GeSiO4 (Cmmm); r²SCAN; energy of formation: -2.33 eV per atom
In5NP3As (Imm2), (010) surface, 8.2 Å film; HSE; electron affinity: 4.33 eV
MgSiO3 (R3c), neutral Si-on-Mg antisite defect (SiMg), vs. pure elements, 40 atoms/cell; PBEsol+D3(BJ) (remark: doubtful: it includes the strain energy of another functional's geometry); defect formation energy: 5.78 eV
tin oxide (SnO) (Pmn21), isolated sheet, N = 3 layers; PBE+D3(BJ); ionization potential: 4.95 eV [measured: SnO (P4/nmm): ionisation energy 4.65 eV (film, p-type, measured in air, photoelectron spectroscopy in air)]
lithium aluminum indium selenide (Li2AlInSe4) (I-4); GGA-PBE; volume: 25.5 Å³ per atom
MnBiSbTe4 (R3m); DFT-LDA; volume: 29.5 Å³ per atom
trigonal Te (P3121), neutral native Te interstitial (Te_i), vs. pure elements, 27 atoms/cell; DFT-LDA (remark: doubtful: it includes the strain energy of another functional's geometry); defect formation energy: 2.60 eV
intermetallic ZrGa3 (100) surface (I4/mmm), d_slab = 3.9 Å; SevenNet-l3i5 (machine-learned potential); surface energy: 1.27 J/m²
calcium zinc silicide (CaZn2Si2) (Imm2), (100) surface plane, d_slab = 6.1 Å; GGA-PBE; surface energy: 0.82 J/m²
GeSb2Te4 (R3m), isolated sheet, 1-layer slab; optB88-vdW; theoretical smallest direct gap: 0.547 eV
titanium tantalum niobium carbide (TiTaNbC3) (P3m1); GGA-PBEsol; density of states within about 0.4 eV of the Fermi level: 0.326 states/eV per atom
GaAl4As3Sb2 (R3m); r²SCAN; mean electron mass: 0.10 electron masses
rubidium silver iodide (RbAg2I3) (Cmcm); PET-OMAD-S (machine-learned potential); energy of formation: -0.74 eV per atom
GaAl4P4As (010) surface (Cm), d_slab = 5.9 Å; DFT-LDA; electron affinity: 5.31 eV
titanium vanadium oxide (TiVO4) (Pmn21); GGA-PBE; net moment: 0.17 μB per atom
lead zirconium selenide (PbZrSe3) (Cm); rev-vdW-DF2 (remark: doubtful: the average over energy may be far from the value at the Fermi level itself, and can even change the other way); density of states within about 0.4 eV of the Fermi level: 0.240 states/eV per atom
intermetallic TaWCo6 (P-6m2), neutral Ta-on-Co antisite defect (TaCo) (site 2 of 2), 24-atom supercell; GGA-PBEsol; density of states within about 0.4 eV of the Fermi level: 0.899 states/eV per atom
Ge3Si3N8 (P-6), neutral N vacancy defect (VN) (next to 2 Ge and 1 Si), vs. pure elements, 28 atoms/cell; DFT-LDA (remark: doubtful: it includes the strain energy of another functional's geometry); defect formation energy: 3.60 eV
zircon-type YPO4, substitutional F on the O site (FO), 1/24 substitution; HSE06@PBE; theoretical widest gap near the Fermi level: 2.797 eV; theoretical gap between filled and empty levels: 2.797 eV; net spin moment of the cell: 1 μB; largest spin moment on one atom: 0.295 μB [measured: undoped YPO4 (I41/amd): optical gap 8.55 eV (powder, 7 K, exciton peak in VUV luminescence excitation spectrum)]
intermetallic TaNb (P4/nmm); GGA-PBE; energy of formation: 0.00 eV per atom
gallium indium nitride (Ga2InN3) (P-3m1), (10-10) surface plane, d_slab = 10.7 Å; revPBE; work function: 3.18 eV
tantalum tungsten sulfide (TaWS4) (Cm), isolated sheet, N = 2 layers; optB88-vdW; density of states within about 0.2 eV of the Fermi level: 0.430 states/eV per atom
hexagonal-diamond Ge (10-10) surface, d_slab = 10.4 Å, hydrogen termination; GGA-PBEsol; ionization potential: 4.27 eV
KRbAu2 (Fm-3m), (110) surface, 5.8 Å film; HSE; ionization potential: 3.55 eV